[PET-OMat-S (machine-learned potential)] GaAlNP (Pm), +2.25% shear strain between [010] and [100]: energy relative to the unstrained cell = 1.372 meV/atom, shear stress = 1.191 GPa
[DFT-LDA] polar orthorhombic hafnium(IV) oxide (Pca21, no. 29) (remark: doubtful: it includes the strain energy of another functional's geometry): energy of formation = -3.96 eV/atom; vs experiment: HfO2 (phase not stated): formation enthalpy = -1113.7 kJ/mol
[DFT (PBE)] alpha-cristobalite germanium(IV) oxide (P41212, no. 92) (remark: doubtful: it includes the strain energy of another functional's geometry): energy of formation = -1.59 eV/atom; vs experiment: GeO2 (phase not stated): formation enthalpy = -535 kJ/mol
[DFT (r2SCAN)] B1 indium mononitride: volume = 12.6 Å³/atom; vs experiment: InN (P63mc): volume = 15.39 Å³/atom (diffraction)
[DFT-LDA] ordered Zr0.75Ti0.25Zn2 (R3m, no. 160), uniaxial [0001] strain of +1.5%: density of states within about 0.4 eV of the Fermi level = 1.015 states/eV per atom
[HSE06@PBE] ZrSi4GeN8 (I-4, no. 82): calculated smallest direct gap = 3.820 eV
[DFT (PBEsol)] YGaO3 (P63/mmc): volume = 12.4 Å³/atom
[PET-MAD-S 1.6+D3(BJ) (machine-learned potential)] ordered Ge0.5Si0.5O2 (Cmmm, no. 65), uniaxial [100] strain of -0.75%: energy relative to the unstrained cell = 0.758 meV/atom, uniaxial stress, positive in tension = -3.895 GPa
[rigid-ion Morse (force field)] CoZnO2 (P3m1, no. 156), (0001) in-plane biaxial strain of +2.4%: volume = 11.9 Å³/atom
[PBE+U] Ag2Hf2MnF14 (C2/m, no. 12): volume = 15.2 Å³/atom
[DFT (PBEsol)] tetragonal perovskite lead(II) titanate, (001) in-plane biaxial strain of +0.5%: mean electronic relative permittivity = 6.260, long-wavelength refractive index (mean over directions) = 2.502, birefringence (extraordinary less ordinary index) = -0.068; vs experiment: unstrained PbTiO3 (P4mm): electronic permittivity = 7 (300 K); unstrained PbTiO3 (tetragonal, P4mm): refractive index = 2.75 (at 589 nm)
[GFN1-xTB (tight binding)] ordered InP0.625As0.375 (Pm, no. 6): volume = 27.1 Å³/atom
[MACE-MPA-0 (machine-learned potential)] CoRu2Si6 (Immm, no. 71): lowest optical phonon at the zone centre (negative if imaginary) = 129.1 cm⁻¹
[DFT (PBEsol)] InGaO3 II: lattice constant a = 3.329 Å, lattice constant c = 12.06 Å, density = 6.672 g/cm³, mean distance to the nearest neighbour = 1.992 Å; vs experiment: a = 3.31, c = 12.039 Å (database record of J. Inorg. Nucl. Chem. 30)
[r2SCAN+rVV10] SrAl2TiO6 (P4/mmm): hole mass (harmonic mean over directions) = 0.668 m_e
[DFT (PBE)] Pb4CdSe3Te2 (Cm): density = 7.760 g/cm³, mean distance to the nearest neighbour = 3.079 Å, lattice constant a = 7.651 Å, lattice constant b = 4.437 Å, lattice constant c = 18.24 Å, β of the conventional cell = 97.89 °